Calculated properties

At the optB88-vdW level, L12 Pd3Sn shows a computed Eg of 0.00 eV. According to MACE-MPA-0 (machine-learned potential), LiScPtSn [F-43m, No. 216] has a longitudinal sound speed in the polycrystalline material of 4.444 km s⁻¹, a S-wave velocity of the polycrystalline material of 2.302 km s⁻¹ and an elastic Debye temperature θD of 297.1 K. According to WC, CsNaLiLaI6 [R3, No. 146] has a computed Eg of 3.06 eV. At the r2SCAN meta-GGA level, KSe [P63/mmc, No. 194] shows a softest optical mode frequency at q = 0 (negative if unstable) of 41.56 cm⁻¹. According to HSE03, τ-MnAl (biaxially strained by -2.4% in the (110) plane, cell otherwise fixed) (remark: doubtful) has a softest optical mode frequency at q = 0 (negative if unstable) of 260.1 cm⁻¹. According to TASK, Ba2BiSbO6 [R-3, No. 148] has a computed lowest direct bandgap of 3.886 eV. According to LDA+SOC, ordered Hf1.5Ti0.5Rh [P4mm, No. 99] (biaxially strained by -2.25% in the (001) plane, cell otherwise fixed) has an electronic density of states near the Fermi level (within about 0.2 eV) of 0.646 states/eV per atom. At the PET-MAD-S 1.6 (machine-learned potential) level, ordered Si0.5Ge0.5 [P3m1, No. 156] ((0001) biaxial strain, ε = +3%) (remark: without LO-TO splitting) shows a highest optical phonon frequency at Γ of 406 cm⁻¹. Experimentally, Si0.5Ge0.5 (diamond-type random alloy, Fd-3m) has a highest zone-centre phonon of 490 cm⁻¹ (film, 300 K, Raman scattering). According to r2SCAN meta-GGA, Rb2MnCl4 [I4/mmm] has a mean atomic volume of 29.3 A^3/atom. Experiment gives it a volume of 29.40 Å³/atom (diffraction). At the r²SCAN+D3(BJ) level, Ti2V3C4 [C2/m, No. 12] (external pressure of 12 GPa) shows a computed Eg of 0.00 eV. At the r²SCAN+D3(BJ) level, cubic double perovskite Sr2MgMoO6 shows a mean atomic volume of 12.2 A^3/atom. In the lab, Sr2MgMoO6 (P-1) shows a volume of 12.27 Å³/atom (diffraction). At the r²SCAN+rVV10 level, MnVF6 [R-3, No. 148] shows a net magnetic moment μ of 0.75 μB/atom. At the DD-RSH-CAM level, K2Na2MgZn3P4 [Fmm2, No. 42] (uniaxial ε_[100] = +3%, ε⊥ = 0) shows a computed Eg of 1.70 eV. According to PBEsol on HSE06 bands with spin–orbit coupling, zinc-blende MgTe has an electron mobility (directional average, 300 K) of 436.3 cm² V⁻¹ s⁻¹, a μn (∥ strain plane, avg., 300 K) of 436.3 cm² V⁻¹ s⁻¹, a μe at 300 K (⊥ strained plane) of 436.3 cm² V⁻¹ s⁻¹, a hole mobility μh at 300 K (averaged over directions) of 30.56 cm² V⁻¹ s⁻¹, an average hole mobility in the strained plane at 300 K of 30.56 cm² V⁻¹ s⁻¹ and a p-type carrier mobility at 300 K, perpendicular to the plane of applied strain of 30.56 cm² V⁻¹ s⁻¹. At the DFT-LDA level, NbW2MoB4 [Amm2, No. 38] shows an electronic density of states near the Fermi level (within about 0.2 eV) of 0.345 states/eV per atom. At the DFT (PBEsol) level, TiPd2 [Immm, No. 71] shows a dimensionless electron–phonon coupling λel-ph of 0.254 and a mean free path of electrons at 300 K of 9.715 nm. According to r²SCANh+SOC, CaZn7O8 [P3m1] has a computed lowest direct bandgap of 2.449 eV. At the r²SCAN+rVV10 level, Sn4SiGe3Se12 [P1] shows a formation energy of -0.39 eV atom⁻¹. At the WC level, TaNbCo2Si2 [P-4m2, No. 115] ((001) biaxial strain, ε = -0.75%) shows a ΔE vs. the undeformed cell of 2.089 meV/atom and an average in-plane normal stress (+ tensile, − compressive) of -3.067 GPa. According to HSEsol, PtNi2Al3 [P4/mmm, No. 123] has a computed Eg of 0.00 eV. At the HISS level, GdVO4 [P4/nbm, No. 125] (under uniaxial strain of -3% in the [110] direction) shows a softest optical mode frequency at q = 0 (negative if unstable) of 110.5 cm⁻¹. According to PET-OMAD-S (machine-learned potential), ScAsSe3 [P21/m, No. 11] (remark: without LO-TO splitting) has a highest optical phonon frequency at Γ of 273 cm⁻¹. At the DFT-LDA level, B2 RuAl [Pm-3m] shows a computed Eg of 0.00 eV. As measured, it has a band gap of 0 eV (metallic, no gap). According to HISS, LaPd4Al3 [R-3m, No. 166] has an elastic stiffness coefficient c33 of 154.0 GPa, an elastic stiffness coefficient c44 of 40.00 GPa, an isotropic Poisson ratio (VRH) of 0.321, a longitudinal sound speed in the polycrystalline material of 4.788 km s⁻¹, a S-wave velocity of the polycrystalline material of 2.459 km s⁻¹ and an elastic Debye temperature θD of 314.6 K.